First-principles data

Al2TaTi (space group Pmmm, no. 47) by WC => density of electronic states g(E) within roughly 0.2 eV on either side of the Fermi level 0.629 states/eV per atom, mean magnitude of the group velocity on the Fermi surface 4.131 10⁵ m/s
diantimony triselenide (space group Pnma, no. 62) by PBE+D3(BJ) => mean atomic volume 26 A^3/atom; vs experiment: volume = 27.09 Å³/atom (diffraction)